crystal	space group	case	method	magnetization M [Bohr magnetons per atom]	observed
CrPd2Ag	P4/mmm	at 16 GPa	DFT-HSE06	0.94	-
orthorhombic Fe2AlB2	#65	-	MS-PBEl	0.58	saturation moment per atom 0.5 μB (orthorhombic AlFe2B2 type, powder, SQUID magnetometry)
TiCo6Al6	Immm	+2% biaxial strain in the (001) plane	DFT-PBEsol	0.27	-
orthorhombic YMn2B6	#71	-	LAK	0.47	-
orthorhombic lithium ruthenate	#71	-	DFT-PBEsol	0.10	-
orthorhombic H4NiO2I2	#53	P = 2.5 GPa	DFT-HSE06	0.22	-
V2MoS2Se4	P3m1	-	DFT-r2SCAN	0.22	-
monoclinic WCo4Ir4	#8	-	DFT-r2SCAN	0.87	-
L21 MnCo2Ge	-	biaxially strained by +0.8% in the (001) plane	BLYP	1.26	unstrained MnCo2Ge (Fm-3m): saturation moment per atom 1.278 μB (saturation magnetisation)
monoclinic Ag3CrF7	#8	-	DFT-HSE06	0.18	-
orthorhombic SrYMg4Co2	#38	fixed SrYMg4Pt2 cell	DFT-PBEsol	0.05	-
rhombohedral RbMoBr6	#166	-	DFT-r2SCAN	0.12	-